Calculated properties

Crystal & Symmetry & Case & observed & Functional & Result \\
\hline
AlCu & P6/mmm & -1.2% strain applied along the [1-100] axis & - & HSE06 hybrid DFT & density of states within about 0.2 eV of the Fermi level 0.254 states/eV per atom; energy relative to the unstrained cell 0.364 meV/atom; uniaxial stress, positive in tension -1.225 GPa \\
NiAs-type MgSe & P63/mmc & - & MgSe (rock salt, Fm-3m): density = 4.21 g/cm³ & r2SCAN meta-GGA & lattice constant a 3.846 Å; lattice constant c 6.416 Å; density 4.173 g/cm³; mean distance to the nearest neighbour 2.739 Å; mean distance from Se to its 6 nearest neighbours 2.739 Å \\
iron monoboride & Cmcm & - & FeB (Pnma): volume = 8.23 Å³/atom (300 K, diffraction) & r2SCAN+rVV10 & volume 8.0 Å³ per atom \\
Ca5AsP7 & Cm & - & - & HSE06 hybrid DFT & theoretical smallest direct gap 1.865 eV \\
Cs2KMoBr6 & Fm-3m & - & - & DFT (PBEsol) & energy of formation -1.42 eV per atom \\
marcasite ferrous disulfide & Pnnm & under biaxial strain of +1.5% in the (001) plane & unstrained FeS2 (Pnnm): volume = 13.61 Å³/atom (diffraction) & DFT (PBEsol) & volume 13.3 Å³ per atom \\
defect stannite cadmium indium telluride & - & - & - & r2SCAN meta-GGA & lowest optical phonon at the zone centre (negative if imaginary) 45.33 cm⁻¹ \\
Au3Ag2 & C2/m & +1.2% biaxial strain in the (001) plane & - & r2SCAN meta-GGA & longest distance from Ag to its first shell of neighbours 2.946 Å; strain normal to the (001) plane -1.708 % \\
HfMoSn2S8 & C2/m & at 0.5 GPa & - & r2SCAN meta-GGA & volume 22.8 Å³ per atom \\
BaCuAs & P-6m2 & - & - & PET-OMAD-S (machine-learned potential) & lowest optical phonon at the zone centre (negative if imaginary) 97.64 cm⁻¹ \\
CdIn4As4S & R3m & - & - & DFT (PBEsol) & volume 27.6 Å³ per atom \\
RbKZn2F6 & Fm-3m & - & - & DFT (PBEsol) & energy of formation -2.55 eV per atom \\
MgLa2 & Cmcm & +1% biaxial strain in the (001) plane, other dimensions held & - & MS1 & density of states within about 0.2 eV of the Fermi level 1.121 states/eV per atom \\
zinc blende boron nitride & - & -0.5% strain applied along the [111] axis & - & r2SCAN meta-GGA & energy relative to the unstrained cell 0.525 meV/atom; uniaxial stress, positive in tension -5.086 GPa \\
HfGe2SiO8 & I-4m2 & - & - & r2SCAN meta-GGA & volume 10.5 Å³ per atom \\
Cu4ZrTe4 & I-42m & - & - & r2SCAN+SOC & energy of formation -0.38 eV per atom \\
AlLaRu2Ge2 & P4mm & - & - & rev-vdW-DF2 & energy of formation -0.44 eV per atom \\
anti-ThCr2Si2-type Gd2BiO2 & - & under biaxial strain of +1% in the (001) plane & - & DFT (PBEsol) & strain normal to the (001) plane -0.700 % \\
Y4Ru3In & P4/mmm & lattice fixed to that of Sc4Ru3In & - & HSE06 hybrid DFT & theoretical band gap 0.00 eV \\
Ga2Al2N3P & P3m1 & - & - & rev-vdW-DF2 & volume 13.0 Å³ per atom \\
BaTiIrGa & F-43m & - & - & SevenNet-l3i5 (machine-learned potential) & energy of formation 0.14 eV per atom \\
diphosphorus pentaselenide & Fdd2 & - & - & DFT (PBEsol) & density 3.203 g/cm³; mean distance to the nearest neighbour 2.293 Å; lattice constant a 11.09 Å; lattice constant b 28.60 Å; lattice constant c 5.973 Å; mean distance from the P site to its 3 nearest neighbours 2.288 Å \\
alpha-TiPt & - & under biaxial strain of +2% in the (001) plane & - & SCAN+rVV10 & theoretical band gap 0.00 eV \\
CrIrSe & Cmcm & - & - & HSE06+D3(BJ) & energy of formation 0.02 eV per atom \\